LaNiBN (P4/nmm): theory against experiment

Lattice constant c: calculated: GGA-PBE 7.471 Å; r²SCAN 7.362 Å; LDA 7.231 Å; GGA-PBEsol 7.369 Å | expt.: 7.582 Å (tetragonal); 7.576 Å (tetragonal); 7.64 Å; 7.59 Å (tetragonal)
Volume: calculated: LDA 12.36 Å³/atom; MACE-MPA-0 (machine-learned potential) 13.19 Å³/atom; r2SCAN+rVV10 12.86 Å³/atom; CHGNet 0.3.0 (machine-learned potential) 13.05 Å³/atom; SevenNet-l3i5 (machine-learned potential) 13.07 Å³/atom; PET-MAD-S 1.6 (machine-learned potential) 12.88 Å³/atom; BLYP 13.8 Å³/atom; GGA-PBE 13.1 Å³/atom; r²SCAN 12.98 Å³/atom; GGA-PBEsol 12.64 Å³/atom; PET-OMat-S (machine-learned potential) 13.05 Å³/atom; PET-OMAD-S (machine-learned potential) 12.83 Å³/atom | expt.: 13.29 Å³/atom (diffraction)